Computed values

formula & space group & theory & result & measured \\
\hline
Cs2UO4 & Pnma & HSE06 & computed lowest direct bandgap 3.91 eV & - \\
Y2Hf3N6 & C2/m & r2SCAN & computed lowest direct bandgap 1.39 eV & - \\
Cs$_3$F$_6$La & #206 & HSE06 & computed lowest direct bandgap 7.25 eV & - \\
Cu10Al10Te3S17 & Pm & SCAN & computed lowest direct bandgap 0.98 eV & - \\
Maddrell's salt (NaPO3) & P21/c & HSE06 & computed lowest direct bandgap 7.23 eV & - \\
Al$_7$As$_9$Ga$_2$ & #185 & HSEsol & computed lowest direct bandgap 2.18 eV; computed E$_g$^SOC 2.06 eV; mass per unit volume 4.12 g/cm3; signed distance to the hull of all other phases (positive above) 3 meV/atom & - \\
Ra9Sn4O16(O2) & P4/m & r2SCAN & computed lowest direct bandgap 2.17 eV & - \\
LaLiTe$_2$ & #156 & HSE06 & computed lowest direct bandgap 2.73 eV; computed E$_g$^SOC 2.00 eV & - \\
Li3Zn4NbS8 & P-4 & HSE06 & computed lowest direct bandgap 1.87 eV & - \\
CdFHO & #164 & HSE06 & computed lowest direct bandgap 3.94 eV; computed E$_g$^SOC 3.92 eV & - \\
La$_2$O$_6$W & #15 & HSE06 & computed lowest direct bandgap 4.48 eV & - \\
AlSi2P & R3m & HSE06 & computed lowest direct bandgap 2.28 eV & - \\
Al$_2$MgO$_4$ & #11 & HSE06 & computed lowest direct bandgap 6.08 eV & - \\
BaO & P4/nmm & HSE06 & computed lowest direct bandgap 4.90 eV; computed E$_g$^SOC 4.82 eV & BaO (Fm-3m): band gap = 4.2 eV (single crystal); BaO (NaCl type, Fm-3m): smallest direct gap = 3.98 eV (single crystal, 2 K, direct gap at X point) \\
BCdLiO$_3$ & #174 & HSE06 & computed lowest direct bandgap 4.20 eV & - \\
AsLiSiTe & #29 & HSE06 & computed lowest direct bandgap 2.31 eV; computed E$_g$^SOC 1.80 eV & - \\
Cs3Ta2As4O12Cl & P21/c & HSE06 & computed lowest direct bandgap 4.41 eV; computed E$_g$^SOC 4.36 eV & - \\
Ag$_2$Cl$_8$MgSn$_2$ & #12 & HSE06 & computed lowest direct bandgap 4.25 eV & - \\
MgBe2Te3 & Cmc21 & HSE06 & computed lowest direct bandgap 3.35 eV; computed E$_g$^SOC 2.84 eV; mass per unit volume 4.59 g/cm3; signed distance to the hull of all other phases (positive above) 34 meV/atom & - \\
GaInO$_3$ & #33 & HSE06 & computed lowest direct bandgap 3.31 eV; mass per unit volume 6.47 g/cm3; signed distance to the hull of all other phases (positive above) 42 meV/atom & GaInO3 (β-Ga2O3 type, C2/m): band gap = 3.3 eV (approximate) \\
SrLaInS4 & Pnma & HSE06 & computed lowest direct bandgap 2.61 eV; computed E$_g$^SOC 2.56 eV & - \\
Na4Cu2Te2S & Cmcm & HSE06 & computed lowest direct bandgap 3.07 eV & - \\
BiO(HCO3) & C2/m & HSE06 & computed lowest direct bandgap 4.61 eV & - \\
N$_4$Si$_2$W & #194 & HSE06 & computed lowest direct bandgap 2.99 eV; computed E$_g$^SOC 2.55 eV; mass per unit volume 6.43 g/cm3; signed distance to the hull of all other phases (positive above) -86 meV/atom & - \\
C2F4 & P21/c & HSE06 & computed lowest direct bandgap 6.66 eV & - \\
alpha-NaO$_3$V & - & PBEsol & computed lowest direct bandgap 3.28 eV & band gap = 3.1 eV (powder, 295 K, diffuse reflectance) \\
CaTi6O12 & C2/m & r2SCAN & computed lowest direct bandgap 0.27 eV & - \\
I$_5$NaSn$_2$ & #55 & HSE06+D3 & computed lowest direct bandgap 2.34 eV; computed E$_g$^SOC 2.06 eV; mass per unit volume 5.22 g/cm3; signed distance to the hull of all other phases (positive above) 39 meV/atom & - \\
Cu$_2$O$_3$ & #43 & r2SCAN & computed lowest direct bandgap 0.42 eV & - \\
Hg2CdTeSeS & Cc & HSE06 & computed lowest direct bandgap 0.44 eV; computed E$_g$^SOC 0.32 eV & - \\
Fe8SnSe18 & C2/c & PBEsol & computed lowest direct bandgap 0.28 eV & - \\
BiCaCsMgTe & #62 & HSE06+D3 & computed lowest direct bandgap 1.65 eV; computed E$_g$^SOC 1.15 eV; mass per unit volume 4.78 g/cm3; signed distance to the hull of all other phases (positive above) 159 meV/atom & - \\